Computed values

Q: What does CHGNet 0.3.0 (machine-learned potential) give for Cu3TeS3Cl in R3m ((10-10) plane strained biaxially by -2.4%, remaining dimensions unchanged)?
A: The total energy per atom referenced to zero strain is 6.867 meV atom⁻¹ and the mean in-plane normal stress in the tension-positive convention is -2.260 GPa.

Q: What does GGA-PBE give for ordered In0.75Ga0.25P0.5As0.5 in P-4m2?
A: The lattice constant a is 4.217 Å, the lattice constant c is 11.95 Å, the crystallographic density D_x is 4.891 g cm⁻³, the average nearest-neighbor distance is 2.559 Å, the d_min(P–first shell) is 2.582 Å and the distance from phosphorus to the furthest atom in its first coordination sphere is 2.583 Å.

Q: What does rev-vdW-DF2 give for SnCuO2 in P4/nmm?
A: The crystallographic density D_x is 5.448 g cm⁻³, the average nearest-neighbor distance is 2.105 Å, the lattice constant a is 3.832 Å, the lattice constant c is 8.892 Å and the avg. NN distance at the Cu site (4 neighbors) is 1.964 Å.

Q: What does GFN1-xTB (tight binding) give for B3PAs2 in Imm2 ((100) biaxial strain, ε = +0.8%)?
A: The lowest optical phonon frequency at Γ (imaginary shown as negative) is 171.7 cm-1.

Task: estimate the GLLB-SC result for zincblende boron monophosphide.
Answer: conduction-band effective mass 0.31 m_e
As measured, it has an electron mass of 0.67 m_e (zincblende, 300 K).

Q: What does r²SCAN give for ScCu2InO4 in C2/m (-0.75% strain applied along the [001] axis)?
A: The lattice constant a is 11.68 Å, the cell parameter along the b axis is 3.273 Å, the lattice constant c is 5.636 Å, the crystallographic density D_x is 5.484 g cm⁻³, the average nearest-neighbor distance is 1.912 Å and the d_min(In–first shell) is 2.176 Å.

Task: estimate the GGA-PBEsol result for low cristobalite (silicon(IV) oxide) ((001) biaxial strain, ε = +3.6%).
Answer: theoretical band gap E_g 5.43 eV
When unstrained SiO2 (phase not stated) is measured, the band gap is 8.6 eV (bulk).

Q: What does SCAN give for LaYScAlO6 in R3 ((10-10) biaxial strain, ε = +2.4%) (remark: doubtful)?
A: The conduction-band effective mass is 3.55 m_e.

Task: estimate the GGA-PBEsol result for Sr2ZrSnO6 in I4/m.
Answer: conduction-band effective mass 0.52 m_e

Task: estimate the GGA-PBEsol result for SrHg2Si2 in Imm2 ((001) biaxial strain, ε = -2.4%).
Answer: density of states N(E) averaged over approximately E_F ± 0.2 eV 0.287 states/eV per atom

Q: What does GGA-PBEsol give for HfO2 in Pca21?
A: The theoretical band gap E_g is 4.33 eV.
Measurements on HfO2 (phase not stated) find a band gap of 6.0 eV (gate dielectric).

Q: What does PET-OMAD-S (machine-learned potential) give for HfSiO4 in P-6m2 (-1.5% biaxial strain in the (0001) plane)?
A: The average volume per atom is 22.6 Å³/atom.
As measured, unstrained HfSiO4 (I41/amd) has a volume of 10.73 Å³/atom (diffraction).